| Formula | Symmetry | Case | Functional | Cell volume per atom [Å^3/atom] | experiment |
|---|---|---|---|---|---|
| In5GaN6 | P3m1 | +1.5% (0001) biaxial strain | GGA-PBEsol | 15 | - |
| Y2InN3 | P-3m1 | - | MACE-MPA-0 (machine-learned potential) | 14 | - |
| Pd2AuAgZn2 | P-6m2 | - | SevenNet-l3i5 (machine-learned potential) | 16 | - |
| ZnCu | P4mm | - | PET-OMAD-S (machine-learned potential) | 12 | ZnCu (Pm-3m): volume 12.77 Å³/atom (diffraction) |